We ran r2SCAN+rVV10 on LiMgIn3P4 (space group I222) and found that its bulk modulus is 65 GPa.
We ran PBEsol on AlB2-type TaB2 (space group P6/mmm) and found that its volume is 9.0 Å³/atom. In experiments on TaB2 (P6/mmm), the volume is 8.81 Å³/atom (diffraction).
When ZnSiSb2 (space group I-42d) (temperature: 600, bands: hse06, carriers: electrons, doping: 19) is calculated with strained cells' stresses (r2SCAN), the longitudinal modulus, as AMSET was given it is 104 GPa.
When TiNaOF3 (space group P21/c) is calculated with r2SCANh, the volume is 12.7 Å³/atom.
We ran Boltzmann equation in r2SCAN+U on HfNiSi2O7 (space group C2) (temperature: 300) and found that its mean width of the phonons, as a share of their frequency, at 300 K by the Boltzmann equation in r2SCAN+U is 2.60 % and its share of the lattice thermal conductivity that is tunnelling between modes at 300 K by the Boltzmann equation in r2SCAN+U is 9.00 %.
We ran optB88-vdW on CdI2-type titanium ditelluride and found that its density is 6.10 g/cm³, its energy above competing phases is -31 meV/atom and its states at Fermi level is 0.51 per eV per atom. In experiments on it, the density is 6.28 g/cm³.
We ran Eliashberg theory (on r2SCAN's linear response, with PBEsol's spin-orbit correction) on SnNb2Ta (space group P42/mmc) (spin-orbit: if heavy) and found that its coherence length without defects is 9 nm, its spread of the superconducting gap over the Fermi surface in r2SCAN, with any correction for spin-orbit coupling is 37 % and its product of λ and the phonons' mean square energy in r2SCAN, with any correction for spin-orbit coupling is 328 meV².
We ran r²SCAN on LaSiO (space group R-3m) and found that its density is 5.01 g/cm³, its energy above competing phases is 20 meV/atom and its cohesive energy is 6.11 eV/atom.
When MoLaBa2O6 (space group C2/m) is calculated with r2SCAN+U, the energy of formation is -2.99 eV/atom.
When La2Ge3Te5Se3S2 (space group Pmn21) is calculated with vdW-DF3-opt2, the net moment is 0.00 μB/atom.
We ran r²SCAN on TlSrAl3O6 (space group P-43m) and found that its net moment is 0.00 μB/atom.
We ran r2SCAN+rVV10 on BeF2 (beryllium fluoride) (space group Cmc21) and found that its calculated least direct gap is 9.37 eV.